Calculated properties

According to r2SCAN meta-GGA, SrPdPtGe2 [I-4m2] has an electrons per atom (filled shells, Pd 4d) of 9.3, a band centre from the Fermi level (filled shells, Pd 4d) of -3.52 eV, an electrons per atom (filled shells, Pt 5d) of 9.1, a band centre from the Fermi level (filled shells, Pt 5d) of -3.69 eV, an electrons per atom (filled shells, Ge 4s) of 1.5 and a band centre from the Fermi level (filled shells, Ge 4s) of -8.97 eV.
According to r²SCAN+rVV10, C6H4N2O6 [P21/c] has a nearest neighbours (H–O) of 0.99 Å, a nearest neighbours (C–H) of 1.08 Å, a nearest neighbours (O–N) of 1.22 Å, a nearest neighbours (C–O) of 1.32 Å and a nearest neighbours (C–C) of 1.38 Å.
According to r2SCAN meta-GGA, Y4Ni3Cu [Pmm2] has a permittivity at 633 nm (ε1) of -4.0 and a permittivity at 633 nm (ε2) of 18.
According to r²SCAN+rVV10 shifted to the HSE06 gap, K2CaNpTe4 [P2/m] has a refractive index at long wavelengths of 2.53, an electronic permittivity of 6.38, a refractive index at 589 nm of 2.69, a birefringence at long wavelengths of 0.268, a birefringence at 589 nm of 0.424 and an onset of direct absorption at 1 per μm of 1.58 eV.
According to r²SCAN+U, monoclinic Co3 O13 P3 Sr1 [P2₁/m, no. 11] has a nearest neighbours (P–O) of 1.52 Å, a nearest neighbours (Co–O) of 1.85 Å and a nearest neighbours (Sr–O) of 2.50 Å.
At the r²SCAN+rVV10 level, rhombohedral Ag1 Ba2 Rh1 [R3m, no. 160] shows a field gradient Vzz (Rh) of 5.30 ×10²¹ V/m², a field gradient's asymmetry (Rh) of 0.00, a field gradient Vzz (Ag) of 11.7 ×10²¹ V/m² and a field gradient's asymmetry (Ag) of 0.00.
At the r2SCAN meta-GGA level, KCuZrS3 [Cmcm] shows a distance to the next valence band of 0.28 eV.
At the r²SCAN + spin-orbit coupling level, monoclinic Ca2 In1 O6 Ru1 [C2/m, no. 12] shows a magnetic anisotropy constant of 0.098 MJ/m³ and a magnetic anisotropy energy of 0.075 meV per magnetic atom.
At the r²SCAN+U level, trigonal Ba1 Cr1 F6 In1 [P3m1, no. 156] shows an electron mass (in the ab plane) of 5.4 m_e and an electron mass (along c) of 7.6 m_e.
At the r²SCAN + spin-orbit coupling level, monoclinic Bi4 Ca2 La1 Pa1 [P2/m, no. 10] shows a valence spin splitting of 0.00 meV, a valence spin splitting coefficient α of 0.00 eV Å, a conduction spin splitting of 0.00 meV and a conduction spin splitting coefficient α of 0.00 eV Å.
According to r²SCAN+U, β-FePO₄ has a gap slope with pressure of 44.6 meV/GPa, a theoretical gap slope with log volume of -4.61 eV, a theoretical least direct gap slope with log volume of -4.30 eV, a log moment slope with log volume of 0.03 and a hydrostatic bulk modulus of 103 GPa. Experiment gives FePO4 (P3121) a bulk modulus of 24.2 GPa (high-pressure neutron powder diffraction).
At the HSE06 hybrid DFT level, cubic Ba2 Ni1 O6 Sb1 [Fm3̄m, no. 225] shows a theoretical band gap of 0.0 eV.
At the r2SCAN meta-GGA level, tetragonal Au2 Ca2 In1 Pd5 [P4/mbm, no. 127] shows a mean Bader charge (Ca) of 1.43 e, a mean Bader charge (Pd) of -0.44 e, a mean Bader charge (Au) of -0.61 e and a mean Bader charge (In) of 0.54 e.
According to r2SCAN meta-GGA, MoNi6Sb [Pmm2] has an absorption of a small sphere in water (400 to 700 nm) of 11 μm²/μm³ and an absorption of a small sphere in water (700 to 1350 nm) of 3.1 μm²/μm³.
At the r2SCAN meta-GGA level, YNbC2 [Pnma] shows an absorption of a small sphere in water (400 to 700 nm) of 15 μm²/μm³ and an absorption of a small sphere in water (700 to 1350 nm) of 5.8 μm²/μm³.
According to r2SCAN meta-GGA, orthorhombic Hf3 Pd2 Si3 [Cmcm, no. 63] has a mean Bader basin volume (Hf) of 14.7 Å³, a mean Bader basin volume (Pd) of 18.6 Å³ and a mean Bader basin volume (Si) of 16.6 Å³.
According to r2SCAN meta-GGA, tetragonal In1 Mg1 Y6 [P4/mmm, no. 123] has a mean Bader basin volume (Y) of 26.8 Å³, a mean Bader basin volume (Mg) of 33.5 Å³ and a mean Bader basin volume (In) of 45.1 Å³.
At the r²SCAN+U level, orthorhombic YCoO₃ shows a formation energy of -2.6 eV/atom.
At the r²SCAN+rVV10 level, trigonal Br1 H3 K4 [P3̄m1, no. 164] shows an electron density of states mass of 0.62 m_e, an effective density of conduction states at 300 K of 1.2e+19 per cm³, a distance to the next conduction band of 0.68 eV, a hole mass of 7.8 m_e, a hole density of states mass of 9.0 m_e and an effective density of valence states at 300 K of 6.7e+20 per cm³.
At the r2SCAN meta-GGA level, monoclinic Al3 Cu6 Ga1 [P2₁/m, no. 11] shows an electrons per atom (filled shells, Cu 3d) of 9.7, a band centre from the Fermi level (filled shells, Cu 3d) of -3.79 eV, an electrons per atom (filled shells, Ga 4s) of 1.2, a band centre from the Fermi level (filled shells, Ga 4s) of -7.32 eV, an electrons per atom (filled shells, Ga 4p) of 2.8 and a band centre from the Fermi level (filled shells, Ga 4p) of -4.11 eV.
According to HSE06 hybrid DFT, rhombohedral Rb6 S6 U1 [R3̄, no. 148] has a theoretical least direct gap of 2.42 eV, a theoretical band gap with spin-orbit coupling of 2.14 eV and a theoretical least direct gap with spin-orbit coupling of 2.14 eV.
According to HSE06 hybrid DFT, rhombohedral Eu1 F6 Nb1 [R3̄m, no. 166] has a theoretical band gap of 1.1 eV.
According to r2SCAN meta-GGA, orthorhombic Au1 Sc1 Y1 [Pnma, no. 62] has a permittivity at 633 nm (ε1) of -1.8 and a permittivity at 633 nm (ε2) of 15.
At the r2SCAN meta-GGA level, V4MoCr3 [Pmmm] shows a nearest neighbours (V–Cr) of 2.53 Å and a nearest neighbours (V–Mo) of 2.57 Å.